{"compound": "intermetallic Rh3PtGa2", "space_group": "Pmc2_1, orthorhombic", "method": "r2SCAN", "volume [Å³ per atom]": 14.0}
{"compound": "KZnAsSe3", "space_group": "P2_1/m, monoclinic", "method": "r2SCAN+rVV10", "volume [Å³ per atom]": 26.5}
{"compound": "intermetallic Zr6CrBi2", "space_group": "P-62m, hexagonal", "method": "r2SCAN", "volume [Å³ per atom]": 22.8}
{"compound": "K2Pt(CN)4Br2", "space_group": "P2_1/c, monoclinic", "method": "r2SCAN", "volume [Å³ per atom]": 20.7, "lab value": "volume = 20.57 Å³/atom (diffraction)"}
{"compound": "Fe6Ge2B", "space_group": "P-62m, hexagonal", "method": "r2SCAN", "volume [Å³ per atom]": 11.4}
{"compound": "intermetallic Mg2Zr2GaAl", "space_group": "P-6m2, hexagonal", "method": "r2SCAN", "volume [Å³ per atom]": 19.5}
{"compound": "Mn3GeN", "space_group": "I4/mcm", "method": "r2SCAN", "volume [Å³ per atom]": 12.5}
{"compound": "ZrTiPd2Cu2Al2", "space_group": "P-4m2, tetragonal", "method": "r2SCAN", "volume [Å³ per atom]": 15.0}
{"compound": "RbPuV2O8", "space_group": "C2/m", "method": "r2SCAN", "volume [Å³ per atom]": 18.4}
{"compound": "MgTiAgAu", "space_group": "F-43m", "method": "r2SCAN", "volume [Å³ per atom]": 17.1}
{"compound": "barium tin antimonide BaSn2Sb2", "space_group": "I4/mmm, tetragonal", "method": "r2SCAN+rVV10", "volume [Å³ per atom]": 32.8}
{"compound": "intermetallic CrRh6Zn5", "space_group": "Cmmm, orthorhombic", "method": "r2SCAN", "volume [Å³ per atom]": 13.3}